compound & space group & case & functional & result & expt. \\
\hline
Pt2P3S & No. 2 & - & HSE06 & theoretical band gap E_g 1.20 eV & - \\
ScMg4O4N & No. 139 & - & r2SCAN & signed distance to the hull of all other phases (positive above) 43 meV atom⁻¹ & - \\
D022 hafnium trialuminide & No. 139 & - & r²SCAN+rVV10 & mass density 6.36 g cm⁻³; signed distance to the hull of all other phases (positive above) 14 meV atom⁻¹; atomization energy per atom 4.90 eV/atom; density of states at the Fermi energy 0.29 per eV per atom & - \\
SnBi2Tl2O6 & No. 147 & - & r²SCAN+rVV10 & lowest Γ-point optical vibrational wavenumber 48 cm-1; maximum phonon frequency ω_max at Γ (with NAC) 606 cm-1; mean wavenumber of the polar vibrational modes 135 cm-1 & - \\
MoBa2O5 & No. 99 & - & HSE06 & theoretical band gap E_g 3.90 eV & - \\
scheelite lanthanum orthoniobate & - & - & r2SCAN & highest zone-centre vibrational wavenumber excluding the longitudinal-optical (LO) shift 807 cm-1; position of the strongest Raman peak between 120 and 400 cm⁻¹ 305 cm-1; absolute Raman efficiency of the dominant line in the 120–400 cm⁻¹ window 257.6 10⁻⁹ per cm and steradian; combined scattering efficiency of all Raman peaks from 120 to 400 cm⁻¹ (longitudinal optical phonons omitted) 739.0 10⁻⁹ per cm and steradian; area of the most intense Raman band in the 120–400 cm⁻¹ range as a percentage of the full-spectrum area 21 % & LaNbO4 (C2/c): highest zone-centre phonon = 803 cm⁻¹ (at room temperature, by Raman spectroscopy, on a polycrystal) \\
NbRhO4 & No. 109 & temperature: 300, grain: 20 & Boltzmann equation in PET-MAD, on a structure that the potential relaxed and DFT didn't & orientationally averaged κ_ph at T = 300 K from the BTE with MLIP force constants 9.14 W/(m·K); lattice contribution to the thermal conductivity at 300 K, maximum over all directions (Boltzmann transport, machine-learnt potential) 10.05 W/(m·K); smallest principal value of the MLIP-based BTE lattice thermal conductivity tensor at 300 K 8.69 W/(m·K); κ_ph anisotropy ratio (max/min, 300 K, MLFF + BTE) 1.16; directionally averaged lattice thermal conductivity κ_L of the isotopically pure crystal at 300 K from the phonon BTE with an ML potential 9.15 W/(m·K); mode-averaged relative phonon linewidth ⟨Γ/ω⟩ (MLFF + BTE, 300 K) 1.9 % & - \\
ZnCa & No. 63 & - & r²SCAN+rVV10 & mass density 3.40 g cm⁻³; signed distance to the hull of all other phases (positive above) 0 meV atom⁻¹; atomization energy per atom 2.18 eV/atom; density of states at the Fermi energy 0.75 per eV per atom & density = 3.23 g/cm³ (CrB type, X-ray density, X-ray diffraction) \\